CePdBi (F-43m): calculated and measured properties

Lattice constant a: expt.: 6.818 Å (powder, X-ray diffraction) | calculated: PBE 6.868 Å